Computed values

Within Boltzmann equation in the hybrid HSE06, Gd3GaO in Pm-3m is found to have a coherence (tunnelling) conductivity normalised to total κ_L at 300 K (HSE06 + BTE) of 2.18 % and a mean fractional phonon linewidth ⟨Γ/ω⟩ at T = 300 K from HSE06 of 1.5 %. FeB-type HfSi in Pnma was studied in r2SCAN+rVV10, for the best-conducting or the mean polarisation (remark: above a zero of ε1 at 0.40 eV that is too damped to count), where its ħω_p of the lowest plasmon (most conductive polarisation or polarisation average) equals 19.04 eV. As measured, In2Te3 (α, F-43m) has a band gap of 1.1 eV (298 K). trigonal In2Te3 in No. 164 was studied in HSE06+D3, where its calculated band gap E_g equals 0.0 eV. KNb7O9 in P4/mmm was studied in DFT-r2SCAN, where its modulus of elasticity in shear equals 119 GPa and its Young's modulus E equals 300 GPa. Ca2Pt3Al9 in Cmcm was studied in DFT-r2SCAN, where its bulk modulus K equals 117 GPa. Within DFT-PBEsol, tetragonal Ti4ScN5 in No. 87 is found to have a phonon-limited resistivity along the most conductive direction at 300 K of 17.51 uOhm cm, a resistivity anisotropy ρ_max/ρ_min of 1.03, a Ziman resistivity ρ_e-ph at T = 77 K of 1.11 uOhm cm, a temperature coefficient of the phonon-limited resistivity at 300 K of 0.457 % per K, a Drude scattering time τ at 300 K of 6.7 fs and an unscreened plasma energy ħω_p calculated with the PBEsol functional of 6.42 eV. orthorhombic TiK2O3 in No. 63 was studied in DFT-HSE06, where its total magnetic moment per atom equals 0.0 μ_B/atom. hexagonal Ti2SbP in No. 194 was studied in DFT-r2SCAN, where its volume equals 18 Å³ per atom. Ca4ReN4 in P-1 was studied in DFT-r2SCAN, where its density equals 4.85 g/cm3, its energy relative to competing phases equals 76 meV per atom and its cohesive energy (E_coh) equals 4.82 eV per atom. Pt4BeZn3 in P4/mmm was studied in DFT-r2SCAN, where its bulk modulus K equals 205 GPa. Within DFT-r2SCAN, tetragonal RuSbO4 in No. 109 is found to have a density of 7.04 g/cm3, an energy relative to competing phases of -8 meV per atom and a cohesive energy (E_coh) of 4.72 eV per atom. orthorhombic SnK2O3 in No. 62 was studied in r2SCAN, without spin-orbit coupling, over all directions, where its m_e* equals 0.45 m0. Within DFT (LDA), Ba2CuGa in R3m is found to have a bulk modulus K of 15 GPa. Within DFT-r2SCAN, monoclinic La3CS2 in No. 12 is found to have a total magnetic moment per atom of 0.0 μ_B/atom. ZnAlSbS in R3m was studied in Boltzmann equation in r2SCAN+rVV10, where its relative coherence contribution to the lattice thermal conductivity at 300 K (BTE, r2SCAN) equals 1.44 %, its ratio of κ_L in the most conductive direction to that in the least conductive at 300 K (Boltzmann transport, r²SCAN) equals 1.22, its minimum principal component of κ_ph(300 K) from the BTE at the r²SCAN level equals 5.78 W/(m·K), its average relative linewidth ⟨Γ/ω⟩ at 300 K from the r2SCAN phonon Boltzmann equation equals 3.36 % and its average lattice thermal conductivity at 300 K (r2SCAN+rVV10) equals 6.2 W/(m·K). tetragonal In3CuMg4 in No. 123 was studied in DFT-r2SCAN, where its bulk modulus K equals 52 GPa. Cu2CdGeTe3S in Cm was studied in r2SCAN+rVV10, where its γ_min for Γ-point modes with ω > 50 cm⁻¹ equals -0.24, its mode Grüneisen parameter γ_i for the highest zone-centre optical mode equals 1.72, its pressure-induced shift rate of the highest-frequency Raman peak equals 9.24 cm⁻¹ per GPa, its frequency shift per unit pressure of the highest Gamma-point phonon equals 9.24 cm⁻¹ per GPa, its ω_max(Γ) without LO-TO splitting equals 318 1/cm and its bulk modulus K under hydrostatic loading equals 59 GPa. Within DFT-r2SCAN, Sc2OsSn in Fm-3m is found to have a density of 8.78 g/cm3, a cohesive energy (E_coh) of 5.32 eV per atom and a DOS at E_F of 0.324 per eV per atom. orthorhombic AlLiSe2 in No. 33 was studied in DFT-r2SCAN, where its volume equals 23 Å³ per atom. As measured, Hf3SnO8 (alloy, Pbcn) has a linear thermal expansion coefficient of 4 10⁻⁶/K (303 to 1073 K, approximate mean over 30 to 800 degC). Within r2SCAN, quasi-harmonic to first order, Hf3SnO8 in P1 is found to have a thermal expansion coefficient along the c axis at 300 K calculated with r2SCAN of 10.5 10⁻⁶/K. Within DFT-r2SCAN, hexagonal CoZr5Sb3 in No. 193 is found to have a density of 7.85 g/cm3, an energy relative to competing phases of 17 meV per atom, a cohesive energy (E_coh) of 5.27 eV per atom and a DOS at E_F of 0.53 per eV per atom. AgSe6Br2 in P-1 was studied in HSE06+D3, where its relative weight of the four-phonon channel in the scattering of phonons that carry heat, from HSE06-based Boltzmann transport at 300 K equals 18.5 % and its mean free path above which phonons carry half of the heat at 300 K (Boltzmann transport, HSE06) equals 7.9 nm. Zn5SeS4 in I-4m2 was studied in phonons at Γ and the response to a field (r2SCAN), where its DC dielectric constant specified in the AMSET settings equals 8.7 and its effective polar phonon frequency in energy units equals 40 meV. Within DFT-r2SCAN, the orthorhombic Ra2Ge(001) surface in No. 62 is found to have a surface energy γ of 0.4 J m-2.